Calculated properties

With HSE12, we obtain for CsVI3 [No. 194] (remark: not the ground state) a largest spin moment on one atom of 2.826 μB. As measured, CsVI3 (P63/mmc) has an ordered moment of 1.6 μB (CsNiCl3 type, for V, extrapolated to 0 K).

Calculations on a sheet of MgMoF6 [No. 12] (2 layers) with LDA yield a largest spin moment on one atom of 1.028 μB.

Calculations on Na2NiFeF7 [No. 74] with GAM (remark: not the ground state) yield a largest spin moment on one atom of 4.185 μB. When Na2NiFeF7 (Imma) is measured, the ordered moment is 4.93 μB (for Fe, 4.2 K, neutron powder diffraction).

Calculations on Bi replacing S (Bi_S) (site 2 of 4) in SrB2S4 [No. 9] (1 in 24) with HSE06 (remark: doubtful: the result may have an error that comes from the set-up or the analysis) yield a largest spin moment on one atom of 0.195 μB.

Calculations on a (11-20)-oriented surface of KMnSbI6 [No. 149] (7.6 Å film) with r2SCAN+rVV10 (remark: doubtful: the result may have an error that comes from the set-up or the analysis) yield a largest spin moment on one atom of 4.533 μB.

Calculations on a (10-10)-oriented surface of RbVBr3 [No. 194] (12.7 Å film) with HSE06 yield a largest spin moment on one atom of 2.675 μB.

Calculations on LiMnSb [P4/nmm] with LDA+U yield a largest spin moment on one atom of 4.373 μB.

Calculations on the (100) surface of PuOCl [P4/nmm] (3.9 Å film) with HSE06 yield a largest spin moment on one atom of 4.209 μB.

Calculations on a (101)-oriented surface of K2MnCl4Br2 [No. 139] (22.6 Å film) with vdW-DF2 yield a largest spin moment on one atom of 2.827 μB.

With PBEsol, we obtain for SmScO3 (samarium scandate) [No. 62] a largest spin moment on one atom of 4.929 μB.

Calculations on HFeO2 [No. 1] with rVV10 yield a largest spin moment on one atom of 3.539 μB. As measured, HFeO2 (Pnma) has an ordered moment of 3.8 μB (powder, for Fe, quoted from Bocquet and Kennedy).

With HSE06, we obtain for Mo replacing In (Mo_In) in hexagonal yttrium indium oxide [No. 185] (1 in 6) (remark: doubtful: the result may have an error that comes from the set-up or the analysis) a largest spin moment on one atom of 0.562 μB.